compound  symmetry  case  theory  remark  result  measured
rock-salt CdS  Fm-3m, No. 225  -  r2SCAN meta-GGA  -  magnetization M 0.00 μB per atom  -
Th3PaC4  R-3m, No. 166  -  r2SCAN meta-GGA  -  K_0 147 GPa  -
AgMg2AlS4  I-42m  -  HSE06 hybrid DFT  -  calculated smallest direct gap 3.76 eV  -
(110) HfAl2Ge surface  I4/mmm, No. 139  -  r2SCAN meta-GGA  -  work function φ 4.10 eV  -
La3PdGa3Si2  P-62m, No. 189  -  r2SCAN meta-GGA  -  formation enthalpy -0.85 eV atom⁻¹  -
HgCdSi2As4  I-4, No. 82  -  r2SCAN meta-GGA  -  calculated density 5.79 g/cc; energy relative to competing phases 20 meV per atom; E_coh per atom 2.92 eV atom⁻¹  -
Sn7Ir3O20  Cmmm, No. 65  -  r2SCAN meta-GGA  -  volume per atom 11.7 A^3/atom  -
Sr3Al2O6  R3c  -  HSE06 hybrid DFT  -  calculated band gap 5.18 eV  Sr3Al2O6 (Pa-3): band gap = 6.3 eV
(111) Ta5W2Mo2B2 surface  Cmmm, No. 65  -  r2SCAN meta-GGA  -  surface energy 3.10 J/m2  -
HfVO4  Pca21  temperature: 300  Boltzmann equation in PET-OMat, on a structure that the potential relaxed and DFT didn't  -  coherence fraction κ_C/κ_L at 300 K (MLIP, BTE) 16.00 %; Γ_4ph/Γ_total of heat-carrying modes (300 K, BTE, ML potential) 3.0 %; thermal-conductivity-weighted median phonon mean free path at 300 K from the BTE with a machine-learning interatomic potential 11.6 nm; κ_L along a at 300 K (MLIP, BTE) 2.82 W/m-K; MLIP-based phonon thermal conductivity in the b direction at 300 K from Boltzmann transport theory 2.79 W/m-K; MLIP-based BTE lattice thermal conductivity along c at 300 K 3.98 W/m-K  -
Cs5SnP3  P2_1/c, No. 14  temperature: 300  DFT (PBEsol)  -  lattice thermal conductivity along the most conductive direction at 300 K from the Boltzmann transport equation with PBEsol 0.21 W/m-K; κ_l,avg (300 K, isotopically pure, BTE, PBEsol) 0.20 W/m-K; relative contribution of four-phonon processes to the scattering of heat-carrying modes at 300 K, from the Boltzmann transport equation with the PBEsol functional 19.9 %; MFP above which phonons contribute half of κ_L at 300 K from the Boltzmann transport equation with PBEsol 1.4 nm; lattice thermal conductivity along the a axis at 300 K from the Boltzmann transport equation with the PBEsol functional 0.18 W/m-K; b-axis lattice thermal conductivity κ_lat at 300 K (PBEsol, phonon BTE) 0.21 W/m-K  -
W8Mo3Te6S16  P321  -  r2SCAN with independent particles and HSE06's gap, at long wavelengths  -  Δn(ω→0) in the IPA 0.695; index of refraction n(λ → ∞) at the independent-particle level 3.55  -
LaRu3IrSb12  R-3, No. 148  -  r2SCAN meta-GGA  -  K_0 106 GPa  -
MgFe2F6  Pnnm, No. 58  -  r2SCAN+U  -  volume per atom 12.4 A^3/atom  -
BaGa2O4  Pna2_1, No. 33  -  r2SCANh  without LO-TO splitting  highest-frequency Γ mode without LO–TO splitting 832 1/cm  -
K2US4  I4/mmm, No. 139  -  an independent-particle absorption spectrum (r2SCAN, shifted to HSE06's gap)  -  calculated energy of the absorption threshold above the fundamental gap 0.13 eV; birefringence at 589 nm 1.551; real part of the complex refractive index at 589 nm 1.98  -
Be2HgP2  P-3m1  (01-12) surface  r2SCAN+rVV10  perhaps lowered by a distortion  surface energy 0.60 J/m2  -
BaReOs3Si4  P2_1/m, No. 11  -  Meep, on r2SCAN  -  photomask dense-line image contrast 97.0 %; reticle-induced offset in best focus between two pitches 5.2 nm  -
(10-12) LuHfB4 surface  P6/mmm, No. 191  -  r2SCAN meta-GGA  -  work function φ 3.82 eV  -
(001) NbGeSb surface  P4/nmm, No. 129  -  r2SCAN+rVV10  -  surface energy 1.19 J/m2  -
ScHO  P2_1/c, No. 14  -  HSE06 hybrid DFT  -  calculated band gap 4.76 eV  -
TlAlO3  Pnma, No. 62  temperature: 300, bands: hse06, carriers: electrons, doping: 19  derived from HSE06 and from r2SCAN's bands fitted to HSE06's (with spin-orbit coupling)  -  calculated fundamental gap including spin–orbit effects 2.06 eV  -
KNa3Si8  P6/mmm  -  r2SCAN, for the best-conducting or the mean polarisation  -  E_pl of the lowest plasmon mode (best-conducting or average polarization) 2.07 eV  -
(211) Ca7LuPd8 surface  Pm-3m, No. 221  -  r2SCAN meta-GGA  -  surface energy 0.91 J/m2  -
Na2MgSn  P6_3/mmc, No. 194  -  HSE06+D3  -  volume per atom 25.5 A^3/atom  volume = 27.85 Å³/atom (293 K, diffraction)
ZnInAl2As3Se  Pmm2, No. 25  temperature: 300  Boltzmann equation in PET-MAD, on a structure that the potential relaxed and DFT didn't  -  coherence fraction κ_C/κ_L at 300 K (MLIP, BTE) 0.43 %; Γ_4ph/Γ_total of heat-carrying modes (300 K, BTE, ML potential) 9.6 %; thermal-conductivity-weighted median phonon mean free path at 300 K from the BTE with a machine-learning interatomic potential 210.8 nm; κ_L along a at 300 K (MLIP, BTE) 16.67 W/m-K; MLIP-based phonon thermal conductivity in the b direction at 300 K from Boltzmann transport theory 15.85 W/m-K; MLIP-based BTE lattice thermal conductivity along c at 300 K 12.00 W/m-K  -
Zn3Be11S13  P1, No. 1  -  r2SCAN meta-GGA  -  formation enthalpy -1.09 eV atom⁻¹  -
MgH2  Cmce, No. 64  -  HSE06+D3  -  ω_max(Γ) in HSE06 without LO-TO splitting 1149 1/cm  -
BaSnF6  R-3, No. 148  -  r2SCAN meta-GGA  -  shear modulus of elasticity 26 GPa; elastic modulus (E) 65 GPa  -
CuHgInTe3  P222_1, No. 17  -  HSE06 hybrid DFT  -  calculated band gap 0.64 eV  -
Ga2Te3  Imm2, No. 44  -  an independent-particle absorption spectrum (r2SCAN+rVV10, shifted to HSE06's gap)  -  calculated energy of the absorption threshold above the fundamental gap 0.34 eV; birefringence at 589 nm 0.576; real part of the complex refractive index at 589 nm 3.53  -
LiI  I4/mmm, No. 139  -  G₀W₀@r2SCAN (with r2SCAN's spin-orbit coupling added)  -  calculated lowest direct G₀W₀ quasiparticle gap including SOC 5.40 eV; calculated ΔE_g (direct minus fundamental, SOC-corrected G0W0) 0.00 eV  -